Calculated properties

Crystal & Symmetry & System & Method & Remark & Result & observed \\
\hline
Cu$_3$AlS$_4$ & P$\bar{4}$3m & - & r²SCAN+rVV10 & - & volume 17.7 Å³/atom & - \\
YZnPO & R-3m & - & DFT-r2SCAN & - & net magnetic moment 0.00 μB/atom & - \\
CaMn2Sb2 & P4mm & - & DFT-r2SCAN & - & density 4.58 g/cm³; cohesive energy 3.28 eV/atom & - \\
Si$_2$N$_2$H$_3$Cl$_{13}$ & P1 & - & r²SCAN+D4 & - & theoretical least direct gap 2.86 eV & - \\
RbNa$_2$ScF$_6$ & P6$_3$ & - & DFT-r2SCAN & - & volume 15.8 Å³/atom & - \\
LaZnSbO & P4/nmm & - & DFT-PBE & - & net magnetic moment 0.00 μB/atom & - \\
Ca$_2$MnTeO$_6$ & Pn$\bar{3}$ & at: R & a learned potential, harmonic, on a structure that the potential relaxed and DFT didn't & - & lowest optical phonon at Γ (negative if imaginary) by a learned potential -109 cm⁻¹; highest phonon at Γ without the LO shift by a learned potential 762 cm⁻¹; lowest phonon among the waves that double the cell (negative if imaginary) by a learned potential -99 cm⁻¹; most imaginary phonon (negative, or 0 if there is none) by a learned potential -109 cm⁻¹; top of the phonon spectrum by a learned potential 774 cm⁻¹; lowest phonon at R (negative if imaginary) by a learned potential -99 cm⁻¹ & - \\
Ta2TeSe3 & P63mc & - & vdW-DF-cx & - & volume 22.4 Å³/atom & - \\
Fe2CoB & Pnma & - & DFT-r2SCAN & - & volume 9.7 Å³/atom & - \\
NaErO$_2$ & C2/c & - & DFT-r2SCAN & - & formation energy -3.13 eV/atom & - \\
BeV$_2$O$_4$ & Pnma & - & DFT-r2SCAN & - & volume 9.3 Å³/atom & - \\
EuBi2S4 & R-3m & - & DFT-r2SCAN & the magnetic order is undecided & net magnetic moment 1.00 μB/atom & - \\
CsLaSe$_2$ & R$\bar{3}$m & - & DFT-r2SCAN & - & net magnetic moment 0.00 μB/atom & - \\
NiRhZnAl & R3m & - & DFT-r2SCAN & - & largest atomic moment 0.12 μB; magnetisation 0.03 T; size of the spin polarisation at Fermi level 26 %; lead of parallel spins over the best other order 1 meV per magnetic atom & - \\
BaCaAuCl$_2$F$_3$ & Cmme & - & DFT-r2SCAN & - & formation energy -2.97 eV/atom & - \\
NiPtSi2S2 & P21 & - & DFT-HSE06 & - & theoretical band gap 1.18 eV & - \\
BaMgMnBi2 & I-4m2 & - & DFT-r2SCAN & - & density 6.72 g/cm³; energy above competing phases 30 meV/atom; cohesive energy 2.95 eV/atom & - \\
calcite-type VBO$_3$ & - & - & r²SCAN+U+rVV10 & - & volume 8.9 Å³/atom & volume = 8.64 Å³/atom (diffraction) \\
LiBaYSe3 & Cmcm & - & r²SCAN+rVV10 & - & density 4.97 g/cm³; cohesive energy 4.85 eV/atom & - \\
TlAgPdBr$_6$ & R3 & - & r²SCAN+rVV10 & - & density 6.06 g/cm³; energy above competing phases 41 meV/atom; cohesive energy 2.57 eV/atom & - \\
TlCo$_2$ScSe$_4$ & P$\bar{3}$m1 & transition: Néel & r²SCAN linear response & - & Curie-Weiss temperature by linear response -416 K & - \\
CaPdBN & P4/nmm & - & DFT-r2SCAN & - & volume 13.5 Å³/atom & - \\
CoFeO3 & Pna21 & - & DFT-r2SCAN & - & density 5.45 g/cm³; energy above competing phases 64 meV/atom; cohesive energy 5.03 eV/atom & - \\
MnBr3 & R-3c & - & DFT-r2SCAN & - & volume 26.4 Å³/atom & - \\